First-principles data

With HSE, we obtain for rock-salt sodium bromide (+3% biaxial strain in the (001) plane) a theoretical electronic band gap of 5.28 eV. In the lab, unstrained NaBr (NaCl structure, Fm-3m) shows a band gap of 7.5 eV.
With HSE06@PBE, we obtain for beta-GaInO$_3$ a theoretical electronic band gap of 3.37 eV. When it is measured, the band gap is 3.3 eV (β-Ga2O3 type, approximate).
Calculations on Dion–Jacobson layered perovskite Ca$_2$CsNb$_3$O$_{10}$ [P4/mmm] with GGA-PBEsol yield a theoretical electronic band gap of 1.54 eV. When Ca2CsNb3O10 (Pna21) is measured, the band gap is 3.65 eV (powder, diffuse reflectance).
Calculations on hafnium disulfide (HfS$_2$) [P6$_3$/mmc] with r2SCAN+rVV10 yield a theoretical electronic band gap of 0.41 eV. In the lab, HfS2 (P-3m1) shows a band gap of 1.96 eV (indirect).